Calculated properties

MS2 run on hexagonal iron germanide finished: atomic volume = 13.9 Å³ per atom; vs observed: FeGe (P213): volume = 12.89 Å³/atom (diffraction)
r²SCAN+D4 run on monoclinic CuP₂ (copper diphosphide) (space group P2₁/c) finished: atomic volume = 15.8 Å³ per atom; vs observed: volume = 16.14 Å³/atom (diffraction)
HSEsol run on cubic BSb (boron antimonide) (space group F4̄3m) finished: atomic volume = 17.5 Å³ per atom
r²SCAN+D4 run on α-lithium nitride finished: atomic volume = 10.8 Å³ per atom; vs observed: volume = 11.36 Å³/atom (diffraction)
PBE+D3 run on phenakite (beryllium silicate) finished: atomic volume = 8.9 Å³ per atom; vs observed: volume = 8.82 Å³/atom (diffraction)
LDA run on orthorhombic Ag₂VI₃O₁₁ (space group Pbca) finished: atomic volume = 12.9 Å³ per atom
HSEsol run on cubic MgCr₂O₄ (magnesium chromite) (space group Fd3̄m) finished: atomic volume = 10.1 Å³ per atom; vs observed: volume = 10.33 Å³/atom (diffraction)
AM05 run on tetragonal Heusler Rh₂FeSn finished: atomic volume = 14.5 Å³ per atom
optB88-vdW run on Li2BeF4 (space group R-3) finished: atomic volume = 10.9 Å³ per atom; vs observed: volume = 10.82 Å³/atom (diffraction)
r2SCAN run on Pd(IO3)2 (space group Pbca) finished: atomic volume = 15.2 Å³ per atom; vs observed: volume = 14.76 Å³/atom (293 K, diffraction)
rev-vdW-DF2 run on CuAl2-type iron digermanide finished: atomic volume = 14.2 Å³ per atom
r²SCAN+D3 run on BaHo2ZnO5 (space group Pnma) finished: atomic volume = 13.5 Å³ per atom; vs observed: volume = 13.85 Å³/atom (diffraction)